{"compound": "intermetallic Fe3CoPt5Ni3", "space_group": "#10", "system": "Al dopant on a Fe site (next to 2 Co, 4 Ni and 6 Pt), with 8.33% aluminum", "method": "DFT (PBE)", "lattice parameter along the a axis [Å]": 5.312, "unit-cell parameter b [Å]": 3.800, "cell length c [Å]": 8.269, "avg. dopant–NN distance (12 neighbors) [Å]": 2.673, "change in cell volume per atom [%]": 0.024}
{"compound": "intermetallic Pt2CuAl", "space_group": "#123", "system": "Ga dopant on a Pt site, substituted fraction x = 1/16", "method": "DFT-LDA", "lattice parameter along the a axis [Å]": 3.885, "cell length c [Å]": 3.555, "avg. dopant–NN distance (12 neighbors) [Å]": 2.674, "change in cell volume per atom [%]": 0.288}
{"compound": "Ga8Se5S3", "space_group": "#1", "method": "PBE+D3(BJ)", "lattice parameter along the a axis [Å]": 3.715, "unit-cell parameter b [Å]": 6.432, "cell length c [Å]": 16.23}
{"compound": "InGa2AlAs4 (indium gallium aluminum arsenide)", "space_group": "#6", "system": "Se dopant on an As site (next to 1 Al, 1 Ga and 2 In), with 25% selenium", "method": "DFT (PBEsol)", "lattice parameter along the a axis [Å]": 7.096, "unit-cell parameter b [Å]": 4.060, "cell length c [Å]": 7.213, "avg. dopant–NN distance (4 neighbors) [Å]": 2.624, "change in cell volume per atom [%]": 2.794}
{"compound": "AuAg3", "system": "(111) film, about 10 Å thick", "method": "DFT (PBE)", "lattice parameter along the a axis [Å]": 5.862, "average nearest-neighbor distance ⟨d_NN⟩ [Å]": 2.910, "vertical height h between the lowest and highest atoms [Å]": 7.147}
{"compound": "CsBrF6", "space_group": "#148", "method": "DFT (PBEsol)", "lattice parameter along the a axis [Å]": 7.983, "cell length c [Å]": 8.020, "ρ_calc [g/cc]": 3.678, "average nearest-neighbor distance ⟨d_NN⟩ [Å]": 2.046, "shortest interatomic distance [Å]": 1.890, "experimental value": "a = 7.799, c = 7.963 Å (diffraction)"}
{"compound": "BaPtSi3", "space_group": "I4mm", "system": "La substituting for Ba, 1 in 5", "method": "r2SCAN meta-GGA", "lattice parameter along the a axis [Å]": 4.415, "cell length c [Å]": 9.963, "avg. dopant–NN distance (17 neighbors) [Å]": 3.333, "change in cell volume per atom [%]": -1.532}
{"compound": "intermetallic FeCoPtNi", "space_group": "#47", "system": "Pd dopant on a Ni site, with 25% palladium", "method": "DFT (PBEsol)", "lattice parameter along the a axis [Å]": 3.627, "unit-cell parameter b [Å]": 3.651, "cell length c [Å]": 3.687, "avg. dopant–NN distance (12 neighbors) [Å]": 2.627, "change in cell volume per atom [%]": 2.506}
{"compound": "B2PN", "space_group": "#115", "system": "C dopant on a N site, substituted fraction x = 1/8", "method": "r2SCAN meta-GGA", "lattice parameter along the a axis [Å]": 2.884, "cell length c [Å]": 4.182, "avg. dopant–NN distance (4 neighbors) [Å]": 1.685, "change in cell volume per atom [%]": -0.086}
{"compound": "GeSiO4", "space_group": "#4", "method": "DFT (PBEsol)", "lattice parameter along the a axis [Å]": 4.986, "unit-cell parameter b [Å]": 8.445, "cell length c [Å]": 5.105, "ρ_calc [g/cc]": 2.915, "average nearest-neighbor distance ⟨d_NN⟩ [Å]": 1.639, "β angle of the conventional unit cell [degrees]": 119.2}
{"compound": "Ta3AlC2", "space_group": "P63/mmc", "method": "DFT-LDA", "lattice parameter along the a axis [Å]": 3.064, "cell length c [Å]": 19.01, "experimental value": "a = 3.09, c = 19.15 Å (MAX phase)"}
{"compound": "MoP2 (molybdenum phosphide)", "space_group": "#194", "system": "Nb dopant on a Mo site, substituted fraction x = 1/8", "method": "DFT (PBE)", "lattice parameter along the a axis [Å]": 3.365, "cell length c [Å]": 10.20, "avg. dopant–NN distance (6 neighbors) [Å]": 2.467, "change in cell volume per atom [%]": 0.562}
{"compound": "TiHfCN", "space_group": "#99", "system": "Zr dopant on a Hf site (next to 4 C and 2 N), with 12.5% zirconium", "method": "r2SCAN meta-GGA", "lattice parameter along the a axis [Å]": 3.154, "cell length c [Å]": 8.893, "avg. dopant–NN distance (6 neighbors) [Å]": 2.261, "change in cell volume per atom [%]": 0.351}
{"compound": "intermetallic PtZnGa2Al2", "space_group": "#160", "method": "DFT (PBEsol)", "lattice parameter along the a axis [Å]": 4.180, "cell length c [Å]": 20.56}
{"compound": "Ag5HgSbO6", "space_group": "#163", "method": "r2SCAN meta-GGA", "lattice parameter along the a axis [Å]": 5.945, "cell length c [Å]": 12.35}
{"compound": "intermetallic W4Ag", "space_group": "#139", "system": "Au dopant on an Ag site, substituted fraction x = 1/5", "method": "DFT (PBEsol)", "lattice parameter along the a axis [Å]": 3.225, "cell length c [Å]": 15.37, "avg. dopant–NN distance (14 neighbors) [Å]": 2.960, "change in cell volume per atom [%]": 0.076}
{"compound": "InGa3Se4 (indium gallium selenide)", "space_group": "#156", "system": "Sn dopant on an In site, substituted fraction x = 1/4", "method": "r2SCAN+D3(BJ)", "lattice parameter along the a axis [Å]": 3.832, "avg. dopant–NN distance (4 neighbors) [Å]": 2.677}
{"compound": "Al4HfZrC5 (aluminum hafnium zirconium carbide)", "space_group": "#160", "system": "N dopant on a C site (site 4 of 5), with 6.67% nitrogen", "method": "DFT (PBEsol)", "lattice parameter along the a axis [Å]": 3.308, "cell length c [Å]": 40.71, "avg. dopant–NN distance (5 neighbors) [Å]": 2.047, "change in cell volume per atom [%]": -0.855}
{"compound": "In2GaTe2Se", "space_group": "#156", "method": "DFT (PBEsol)", "lattice parameter along the a axis [Å]": 4.219, "cell length c [Å]": 10.19, "ρ_calc [g/cc]": 6.700, "average nearest-neighbor distance ⟨d_NN⟩ [Å]": 2.935, "shortest interatomic distance [Å]": 2.854}
{"compound": "rock-salt BaS", "space_group": "Fm-3m", "method": "r2SCAN meta-GGA", "lattice parameter along the a axis [Å]": 6.422, "experimental value": "a = 6.387 Å (rocksalt, literature experiment)"}
{"compound": "In6P5As", "space_group": "P3m1", "system": "Ge substituting for P (site 5 of 5), 1 in 15", "method": "DFT (PBE)", "lattice parameter along the a axis [Å]": 4.229, "cell length c [Å]": 20.98, "avg. dopant–NN distance (4 neighbors) [Å]": 2.631, "change in cell volume per atom [%]": 0.710}
{"compound": "orthorhombic InVO4", "system": "Sn dopant on an In site, with 25% tin", "method": "DFT (PBE)", "lattice parameter along the a axis [Å]": 5.840, "unit-cell parameter b [Å]": 8.674, "cell length c [Å]": 6.766, "avg. dopant–NN distance (6 neighbors) [Å]": 2.189, "change in cell volume per atom [%]": 0.657}
{"compound": "PtSn4", "space_group": "Ccce", "method": "DFT (PBE)", "lattice parameter along the a axis [Å]": 6.541, "unit-cell parameter b [Å]": 11.59, "cell length c [Å]": 6.536, "ρ_calc [g/cc]": 8.980, "average nearest-neighbor distance ⟨d_NN⟩ [Å]": 2.835, "shortest interatomic distance [Å]": 2.835, "experimental value": "a = 6.418, b = 11.366, c = 6.384 Å (orthorhombic PtSn4, Ccce setting, diffraction refinement, on the paper's own axes)"}
{"compound": "In2GaAl2P5 (indium gallium aluminum phosphide)", "space_group": "#8", "method": "r2SCAN meta-GGA", "lattice parameter along the a axis [Å]": 6.908, "unit-cell parameter b [Å]": 3.988, "cell length c [Å]": 16.48}